Nb-Co-Ni-Ag compound NbCo2Ni2Ag (Imm2, No. 44) by LDA (remark: doubtful) => transverse speed of sound in a polycrystal 3.320 km/s, elastic Debye temperature 484.8 K
Sc-Ga-Sn compound Sc2GaSn3, (001) film, thickness t ≈ 8 Å (ordered-cell indices), Zn substitution at the outermost Sn sites by HISS+SOC (remark: doubtful) => density of states within about 0.2 eV of the Fermi level 0.658 states/eV per atom
Ge5Si4C (R3m, No. 160) by mBEEF => density of states within about 0.2 eV of the Fermi level 0.039 states/eV per atom
titanium platinum nickel silicide (TiPt4Ni3Si8) (Pm, No. 6), Ru incorporated on the Pt sublattice (Ru_Pt) (site 2 of 4), 1 of 8 replaced by optPBE-vdW (remark: doubtful: it includes the strain energy of another functional's geometry) => substitution energy 0.29 eV
Cd4HgSeTe4 (I-4, No. 82) by GLLB-SC => mean electron mass 0.06 electron masses
Nb5CrCN5 (Pm, No. 6), Hf incorporated on the Nb sublattice (Hf_Nb) (site 2 of 5), 1 of 10 replaced by PBEsol+DMFT (remark: not the ground state) => largest lasting moment of a d shell in the paramagnet 3.105 μB, largest instantaneous moment of a d shell 3.358 μB
Pd-Au-Ag compound Pd6AuAg (P4/mmm, No. 123), neutral Ag antisite on the Au site (Ag_Au), 32 atoms per supercell, pure elements as reference by optB88-vdW (remark: doubtful: it includes the strain energy of another functional's geometry) => defect formation energy 0.08 eV
bismuth tantalum oxide (BiTaO4) (Cm, No. 8), (010) slab, film thickness 3.9 Å by GGA-PBEsol => ionization potential 6.80 eV
W3Si5C8 (Cm, No. 8), neutral W vacancy defect (Vac_W) (site 3 of 3), periodic cell with 32 atoms by r²SCAN => mean outward shift of the defect site's first shell of neighbours 0.001 Å, largest shift of a host atom 0.156 Å
D03 Fe3Ga by r2SCAN+rVV10 => spin polarisation near the Fermi level -55.19 %, largest spin moment on one atom 2.688 μB [measured: ordered moment = 2.5 μB (for Fe)]
Ir-Pt-Ga compound Ir3PtGa4 (P4/mmm, No. 123), (110) slab, film thickness 4.1 Å by HSE (remark: doubtful) => density of states within about 0.2 eV of the Fermi level 0.404 states/eV per atom
Ti-Cu-Zn compound Ti3CuZn2 (P4/mmm, No. 123) by r²SCAN => lattice constant a 2.807 Å, lattice constant c 11.29 Å